Calculations on In4C2SSe [I-4] with PET-OMAD-S (machine-learned potential) (remark: without LO-TO splitting) yield a highest optical phonon frequency at Γ of 617 cm-1.

Calculations on ZrMoNiSi3 [Amm2] with HSE06 (remark: without LO-TO splitting) yield a highest optical phonon frequency at Γ of 388 cm-1.

Calculations on potassium tellurate(VI) [I4/mmm] with r²SCAN+D3(BJ) (remark: without LO-TO splitting) yield a highest optical phonon frequency at Γ of 735 cm-1.

Calculations on Sc2S2Se [Immm] with r2SCAN (remark: without LO-TO splitting) yield a highest optical phonon frequency at Γ of 329 cm-1.

Calculations on NiAs-type baria (under uniaxial strain of +2.4% in the [1-100] direction, other dimensions fixed) with WC (remark: without LO-TO splitting) yield a highest optical phonon frequency at Γ of 418 cm-1. As measured, unstrained BaO (Fm-3m) has a highest zone-centre phonon of 146 cm⁻¹ (infrared TO mode).

With PBEsol, we obtain for RbBrF2 [R-3m] (-2.25% biaxial strain in the (0001) plane) (remark: without LO-TO splitting) a highest optical phonon frequency at Γ of 458 cm-1.

With Stillinger-Weber (force field), we obtain for HgZn7S8 [P3m1] (remark: without LO-TO splitting) a highest optical phonon frequency at Γ of 468 cm-1.

Calculations on AgCuF6 [R-3] (+2.4% biaxial strain parallel to (11-20), zero out-of-plane strain) with PBEsol (remark: without LO-TO splitting) yield a highest optical phonon frequency at Γ of 528 cm-1.

With PBEsol, we obtain for BeZnSe2 [Pna21] (pressurized to 6 GPa) (remark: without LO-TO splitting) a highest optical phonon frequency at Γ of 569 cm-1.

With PBEsol, we obtain for Lu3HfPd4 [Cm] (uniaxial strain ∥ [001]: +0.8%) (remark: without LO-TO splitting) a highest optical phonon frequency at Γ of 165 cm-1.

Calculations on ZrPt [Pmma] with r2SCAN (remark: without LO-TO splitting) yield a highest optical phonon frequency at Γ of 195 cm-1.

With MACE-MPA-0 (machine-learned potential), we obtain for silver hexathiohypodiphosphate [Imm2] (remark: without LO-TO splitting) a highest optical phonon frequency at Γ of 435 cm-1.

With CHGNet 0.3.0 (machine-learned potential), we obtain for PtAu2 [C2/m] (+1.2% uniaxial strain along [100]) (remark: without LO-TO splitting) a highest optical phonon frequency at Γ of 112 cm-1.

With PET-OMAD-S (machine-learned potential), we obtain for MgTaIrZn [F-43m] (remark: without LO-TO splitting) a highest optical phonon frequency at Γ of 309 cm-1.

Calculations on MgHgSe2 [P3m1] (in the MgHgS2 lattice) with HSE06 (remark: without LO-TO splitting) yield a highest optical phonon frequency at Γ of 347 cm-1.

Calculations on BeCd2Te3 [P3m1] (+2.4% biaxial strain parallel to (0001), zero out-of-plane strain) with r2SCAN (remark: without LO-TO splitting) yield a highest optical phonon frequency at Γ of 462 cm-1.

Calculations on Sn2PtS4Se2 [C2/m] (+0.5% (100) biaxial strain) with r²SCAN+D3(BJ) (remark: without LO-TO splitting) yield a highest optical phonon frequency at Γ of 326 cm-1.

Calculations on Ta6CSb [R-3] with HSE06 (remark: without LO-TO splitting) yield a highest optical phonon frequency at Γ of 704 cm-1.

Calculations on Sc2RuFe [P4/mmm] with PET-OMat-S (machine-learned potential) (remark: without LO-TO splitting) yield a highest optical phonon frequency at Γ of 223 cm-1.

Calculations on TiNbZn2 [P4/mmm] with PBEsol (remark: without LO-TO splitting) yield a highest optical phonon frequency at Γ of 291 cm-1.

Calculations on lithium iodide [P63/mmc] with r2SCAN (remark: without LO-TO splitting) yield a highest optical phonon frequency at Γ of 266 cm-1. When LiI (Fm-3m) is measured, the highest zone-centre phonon is 144 cm⁻¹ (film, far-infrared transmission).

Calculations on Be2CdHgS4 [I-4] with r2SCAN (remark: without LO-TO splitting) yield a highest optical phonon frequency at Γ of 527 cm-1.

With PBEsol, we obtain for orthorhombic tungstia [Pbcn] (uniaxial strain ∥ [100]: -1%) (remark: without LO-TO splitting) a highest optical phonon frequency at Γ of 1063 cm-1.

With HSE06, we obtain for CuCd2GaTe4 [I-4] (remark: without LO-TO splitting) a highest optical phonon frequency at Γ of 207 cm-1.

Calculations on SrCu2P [I-4m2] with PET-OMat-S (machine-learned potential) (remark: without LO-TO splitting) yield a highest optical phonon frequency at Γ of 308 cm-1.

With r2SCAN, we obtain for NbRh [P2/m] (remark: without LO-TO splitting) a highest optical phonon frequency at Γ of 206 cm-1.

With PET-OMat-S (machine-learned potential), we obtain for In2Ga3NAs4 [R3m] (+2% (0001) biaxial strain) (remark: without LO-TO splitting) a highest optical phonon frequency at Γ of 542 cm-1.

Calculations on SrRuTeO6 [P312] with MACE-MPA-0 (machine-learned potential) (remark: without LO-TO splitting) yield a highest optical phonon frequency at Γ of 588 cm-1.

With PBEsol, we obtain for Mn2OsAl3 [P4/mmm] (remark: without LO-TO splitting) a highest optical phonon frequency at Γ of 362 cm-1.

With PBEsol, we obtain for HfZr3CN3 [Pmm2] (remark: without LO-TO splitting) a highest optical phonon frequency at Γ of 592 cm-1.

Calculations on FrLuSe2 [R-3m] with PBEsol (remark: without LO-TO splitting) yield a highest optical phonon frequency at Γ of 167 cm-1.

Calculations on Ag2CuIn [Imm2] with PBEsol (remark: without LO-TO splitting) yield a highest optical phonon frequency at Γ of 175 cm-1.